Computed values

Compound & Symmetry & Functional & Result & experimental value \\
\hline
YInHf₂O₇ & C2 & GGA-PBEsol & crystal density 6.591 g/cm^3; average nearest-neighbor distance ⟨dNN⟩ 2.000 Å; a-axis lattice constant 6.785 Å; unit-cell edge length b 9.219 Å; cell length c 5.485 Å; conventional unit-cell parameter β 98.92 degrees & - \\
ordered Si₀.₈₇₅Ge₀.₁₂₅ & P-43m & GGA-PBE & crystal density 2.675 g/cm^3; average nearest-neighbor distance ⟨dNN⟩ 2.380 Å; a-axis lattice constant 5.508 Å; average distance d_avg from Si to the 4 nearest atoms 2.381 Å; average distance d_avg from Ge to the 4 nearest atoms 2.415 Å & - \\
RbH₂ZnOI₃ & Cc & GGA-PBEsol & crystal density 3.999 g/cm^3; average nearest-neighbor distance ⟨dNN⟩ 2.021 Å; a-axis lattice constant 10.80 Å; unit-cell edge length b 10.24 Å; cell length c 8.250 Å; conventional unit-cell parameter β 90.22 degrees & - \\
ordered Cd₀.₂₅Mg₀.₇₅O & Amm2 & GGA-PBEsol & crystal density 3.831 g/cm^3; average nearest-neighbor distance ⟨dNN⟩ 1.990 Å; a-axis lattice constant 3.326 Å; unit-cell edge length b 7.904 Å; cell length c 8.222 Å; average distance d_avg from Mg to the 4 nearest atoms 1.991 Å & - \\
Au2SbAsO8 & C2 & GGA-PBE & crystal density 5.598 g/cm^3; average nearest-neighbor distance ⟨dNN⟩ 1.866 Å; a-axis lattice constant 8.245 Å; unit-cell edge length b 6.965 Å; cell length c 7.469 Å; conventional unit-cell parameter β 96.36 degrees & - \\
HfGeSiN₄ & P2₁/m & GGA-PBE & crystal density 5.996 g/cm^3; average nearest-neighbor distance ⟨dNN⟩ 1.824 Å; a-axis lattice constant 8.074 Å; unit-cell edge length b 3.138 Å; cell length c 8.156 Å; conventional unit-cell parameter β 116.0 degrees & - \\
In₄Ga₂P₃SbAs₂ & Cm & GGA-PBEsol & crystal density 5.170 g/cm^3; average nearest-neighbor distance ⟨dNN⟩ 2.496 Å; a-axis lattice constant 13.78 Å; unit-cell edge length b 4.172 Å; cell length c 11.88 Å; conventional unit-cell parameter β 115.0 degrees & - \\
Hf₂GeSi₃N₈ & Cm & GGA-PBEsol & crystal density 7.102 g/cm^3; average nearest-neighbor distance ⟨dNN⟩ 1.864 Å; a-axis lattice constant 10.11 Å; unit-cell edge length b 5.821 Å; cell length c 6.046 Å; conventional unit-cell parameter β 124.6 degrees & - \\
AlIn2Ga2Sb5 & P1 & GGA-PBEsol & crystal density 5.386 g/cm^3; average nearest-neighbor distance ⟨dNN⟩ 2.686 Å; a-axis lattice constant 6.286 Å; unit-cell edge length b 7.679 Å; cell length c 7.703 Å; average distance d_avg from In to the 4 nearest atoms 2.813 Å & - \\
Sr₂ZrSnO₆ & C2/m & GGA-PBEsol & crystal density 5.931 g/cm^3; average nearest-neighbor distance ⟨dNN⟩ 2.151 Å; a-axis lattice constant 9.937 Å; unit-cell edge length b 5.756 Å; cell length c 5.782 Å; conventional unit-cell parameter β 125.5 degrees & - \\
ZrSn₂GeSi₂N₈ & Pm & GGA-PBE & crystal density 4.849 g/cm^3; average nearest-neighbor distance ⟨dNN⟩ 1.851 Å; a-axis lattice constant 8.136 Å; unit-cell edge length b 3.199 Å; cell length c 8.357 Å; conventional unit-cell parameter β 116.3 degrees & - \\
ordered Mg₀.₇₅Cd₀.₂₅H₂ & Cmmm & GGA-PBEsol & crystal density 2.571 g/cm^3; average nearest-neighbor distance ⟨dNN⟩ 1.945 Å; a-axis lattice constant 6.385 Å; unit-cell edge length b 6.473 Å; cell length c 6.045 Å; average distance d_avg from H to the 3 nearest atoms 1.964 Å & - \\
La₄Zr₂SiO₁₂ & R-3 & r2SCAN meta-GGA & crystal density 6.596 g/cm^3; average nearest-neighbor distance ⟨dNN⟩ 2.037 Å; a-axis lattice constant 5.655 Å; cell length c 26.12 Å; average distance d_avg from Zr to the 6 nearest atoms 2.109 Å; average distance d_avg from Si to the 6 nearest atoms 1.832 Å & - \\
AlAg & P4/mmm & GGA-PBEsol & crystal density 6.917 g/cm^3; average nearest-neighbor distance ⟨dNN⟩ 2.826 Å; average distance d_avg from Al to the 12 nearest atoms 2.840 Å; average distance d_avg from Ag to the 12 nearest atoms 2.840 Å & - \\
Nb₃Co₅Ni₃ & Cm & GGA-PBE & crystal density 9.060 g/cm^3; average nearest-neighbor distance ⟨dNN⟩ 2.536 Å; a-axis lattice constant 8.181 Å; unit-cell edge length b 3.687 Å; cell length c 9.476 Å; conventional unit-cell parameter β 106.0 degrees & - \\
Nb₈Ni₂SnSi & P422 & GGA-PBEsol & crystal density 8.467 g/cm^3; average nearest-neighbor distance ⟨dNN⟩ 2.551 Å; a-axis lattice constant 6.255 Å; cell length c 5.051 Å; average distance d_avg from Si to the 10 nearest atoms 2.714 Å; average distance d_avg from Sn to the 10 nearest atoms 2.743 Å & - \\
Fe₂TaVO₈ & Amm2 & r2SCAN meta-GGA & crystal density 5.258 g/cm^3; average nearest-neighbor distance ⟨dNN⟩ 1.805 Å; a-axis lattice constant 6.152 Å; unit-cell edge length b 5.750 Å; cell length c 8.420 Å; average distance d_avg from V to the 4 nearest atoms 1.733 Å & - \\
GeCSi₆O₁₆ & P-4 & GGA-PBEsol & crystal density 2.623 g/cm^3; average nearest-neighbor distance ⟨dNN⟩ 1.580 Å; a-axis lattice constant 6.751 Å; cell length c 7.072 Å; average distance d_avg from Ge to the 4 nearest atoms 1.747 Å; average distance d_avg from C to the 4 nearest atoms 1.391 Å & - \\
SiGeO4 & P63mc & GGA-PBE & crystal density 2.368 g/cm^3; average nearest-neighbor distance ⟨dNN⟩ 1.636 Å; a-axis lattice constant 5.467 Å; cell length c 8.924 Å; average distance d_avg from Si to the 4 nearest atoms 1.617 Å; average distance d_avg from Ge to the 4 nearest atoms 1.730 Å & - \\
Cd₂InGa₃O₈ & R-3m & GGA-PBE & crystal density 6.433 g/cm^3; average nearest-neighbor distance ⟨dNN⟩ 2.070 Å; a-axis lattice constant 6.208 Å; cell length c 15.71 Å; average distance d_avg from In to the 6 nearest atoms 2.187 Å; average distance d_avg from Ga to the 6 nearest atoms 2.046 Å & - \\
Hf4S4TeSe3 & Cm & PBE+D3(BJ) & crystal density 6.973 g/cm^3; average nearest-neighbor distance ⟨dNN⟩ 2.586 Å; a-axis lattice constant 12.28 Å; unit-cell edge length b 7.358 Å; cell length c 8.735 Å; conventional unit-cell parameter β 133.3 degrees & - \\
LaPt₅ & P6/mmm & GGA-PBEsol & crystal density 16.89 g/cm^3; average nearest-neighbor distance ⟨dNN⟩ 2.753 Å; a-axis lattice constant 5.376 Å; cell length c 4.376 Å; average distance d_avg from Pt to the 6 nearest atoms 2.684 Å & a = 5.393, c = 4.381 Å (polycrystal, X-ray diffraction) \\
Ba₂PbTi₃O₉ & P3m1 & GGA-PBE & crystal density 6.400 g/cm^3; average nearest-neighbor distance ⟨dNN⟩ 2.042 Å; a-axis lattice constant 5.711 Å; cell length c 7.068 Å; average distance d_avg from Ba to the 12 nearest atoms 2.872 Å; average distance d_avg from Pb to the 12 nearest atoms 2.875 Å & - \\
MgCd₄HgS₆ & Cm & r2SCAN meta-GGA & crystal density 4.782 g/cm^3; average nearest-neighbor distance ⟨dNN⟩ 2.515 Å; a-axis lattice constant 15.26 Å; unit-cell edge length b 4.151 Å; cell length c 9.847 Å; conventional unit-cell parameter β 105.2 degrees & - \\
NbW3Se8 & Pmm2 & r²SCAN+D3(BJ) & crystal density 8.477 g/cm^3; average nearest-neighbor distance ⟨dNN⟩ 2.537 Å; a-axis lattice constant 3.340 Å; unit-cell edge length b 12.94 Å; cell length c 5.784 Å; average distance d_avg from W to the 6 nearest atoms 2.537 Å & - \\
Zr₂Pt₂SiGe₃ & Pm & GGA-PBE & crystal density 9.555 g/cm^3; average nearest-neighbor distance ⟨dNN⟩ 2.581 Å; a-axis lattice constant 5.604 Å; unit-cell edge length b 4.079 Å; cell length c 6.225 Å; conventional unit-cell parameter β 91.23 degrees & - \\
La₃YN₄ & Pm-3m & GGA-PBE & crystal density 6.566 g/cm^3; average nearest-neighbor distance ⟨dNN⟩ 2.609 Å; a-axis lattice constant 5.218 Å; average distance d_avg from La to the 6 nearest atoms 2.609 Å; average distance d_avg from Y to the 6 nearest atoms 2.609 Å & - \\
ordered Mg₀.₅Zn₀.₅O & P-4m2 & GGA-PBEsol & crystal density 4.273 g/cm^3; average nearest-neighbor distance ⟨dNN⟩ 1.971 Å; average distance d_avg from Zn to the 4 nearest atoms 1.978 Å; average distance d_avg from Mg to the 4 nearest atoms 1.968 Å & - \\
ordered Zn₀.₂₅Cd₀.₇₅S & P-43m & DFT-LDA & crystal density 4.879 g/cm^3; average nearest-neighbor distance ⟨dNN⟩ 2.383 Å; a-axis lattice constant 5.653 Å; average distance d_avg from Zn to the 4 nearest atoms 2.316 Å; average distance d_avg from Cd to the 4 nearest atoms 2.495 Å & - \\
ordered Cd₀.₅Hg₀.₅Te & P-4m2 & GGA-PBEsol & crystal density 6.895 g/cm^3; average nearest-neighbor distance ⟨dNN⟩ 2.807 Å; average distance d_avg from Cd to the 4 nearest atoms 2.803 Å; average distance d_avg from Hg to the 4 nearest atoms 2.819 Å & - \\
Cs₃RbBr₂I₂ & I4mm & GGA-PBEsol & crystal density 4.540 g/cm^3; average nearest-neighbor distance ⟨dNN⟩ 3.715 Å; a-axis lattice constant 6.141 Å; cell length c 17.41 Å; average distance d_avg from Cs to the 14 nearest atoms 4.018 Å; average distance d_avg from Rb to the 14 nearest atoms 4.001 Å & - \\
SnGeSi2O8 & P1 & GGA-PBE & crystal density 2.538 g/cm^3; average nearest-neighbor distance ⟨dNN⟩ 1.687 Å; a-axis lattice constant 5.196 Å; unit-cell edge length b 7.305 Å; cell length c 7.476 Å; average distance d_avg from Ge to the 4 nearest atoms 1.761 Å & - \\